Simulation summary

Ga4NAs2P (space group I-42m)
functional: HSE
theoretical lowest direct band-gap energy E_dir: 0.961 eV

CuSr2O2Br (space group R-3m)
functional: HSE
theoretical lowest direct band-gap energy E_dir: 4.279 eV

ordered Mg0.5Zn0.5O (space group Pmmn), +0.75% biaxial strain in the (100) plane
functional: B1WC
theoretical lowest direct band-gap energy E_dir: 4.362 eV
experimental value: Mg0.5Zn0.5O (alloy, P63mc): band gap 4.5 eV (film)

ordered Hf0.25Zr0.5Ti0.25O2 (space group I-42m), +2% biaxial strain in the (001) plane
functional: DFT-LDA
theoretical lowest direct band-gap energy E_dir: 3.392 eV

YAgCs2Cl6 (space group Fm-3m), on the lattice of Cs2AgSbCl6
functional: B3PW91
theoretical lowest direct band-gap energy E_dir: 6.084 eV

InAl3As4 (space group Pmm2)
functional: r²SCAN
theoretical lowest direct band-gap energy E_dir: 1.703 eV

Cd4SSe3 (space group Pm), -1.6% biaxial strain in the (001) plane
functional: r²SCAN
theoretical lowest direct band-gap energy E_dir: 1.158 eV

CuBC4N4 (space group P-43m), -1.2% biaxial strain in the (111) plane
functional: HISS
theoretical lowest direct band-gap energy E_dir: 5.617 eV

InZnScO4 (space group Imma)
functional: HSE
theoretical lowest direct band-gap energy E_dir: 4.155 eV

TlGeI3 (space group R-3), on the lattice of TlSnI3
functional: HISS
theoretical lowest direct band-gap energy E_dir: 3.772 eV

HfSe2 (space group I-42d)
functional: HSE
theoretical lowest direct band-gap energy E_dir: 2.979 eV
experimental value: HfSe2 (1T, P-3m1): smallest direct gap 2.02 eV (reflectivity)

In3Cu3SiSe8 (space group P-4), on the lattice of Cu3Ga3SiSe8
functional: GW (G0W0 from r²SCAN)
theoretical lowest direct band-gap energy E_dir: 1.245 eV

ordered AgBTe0.5SSe0.5 (space group C2), +2.4% biaxial strain in the (001) plane
functional: MN15-L
theoretical lowest direct band-gap energy E_dir: 1.964 eV

LuKO2 (space group P63/mmc)
functional: optPBE-vdW
theoretical lowest direct band-gap energy E_dir: 3.683 eV

Sr2SeF2 (space group I4/mmm), on the lattice of Ba2SeF2
functional: HSE
theoretical lowest direct band-gap energy E_dir: 3.051 eV

ordered Ge0.5Si0.5C (space group P-6m2), +1% uniaxial strain along [11-20]
functional: LDA (VWN)
theoretical lowest direct band-gap energy E_dir: 1.619 eV

LiCaP (space group P63/mmc)
functional: GW (G0W0 from r²SCAN)
theoretical lowest direct band-gap energy E_dir: 3.095 eV

K2MgH3F (space group Immm), at 4.5 GPa
functional: LMBJ
theoretical lowest direct band-gap energy E_dir: 7.488 eV

NbAlO4 (space group F-43m)
functional: HSE
theoretical lowest direct band-gap energy E_dir: 6.604 eV

GaScBaTe4 (space group P-42m)
functional: GGA-PBEsol
theoretical lowest direct band-gap energy E_dir: 1.581 eV

SnGeSi4 (space group I-4m2), +3.6% shear strain between [110] and [001]
functional: HSE
theoretical lowest direct band-gap energy E_dir: 0.775 eV

Rb2SiP2 (space group Ibam)
functional: HSE
theoretical lowest direct band-gap energy E_dir: 2.550 eV

Cd3BeSeTe3 (space group Cm)
functional: HSE
theoretical lowest direct band-gap energy E_dir: 1.648 eV

BiCsS2 (space group R-3m)
functional: vdW-DF2
theoretical lowest direct band-gap energy E_dir: 1.460 eV
experimental value: BiCsS2 (β, CsSbS2 type, P21/c): band gap 1.43 eV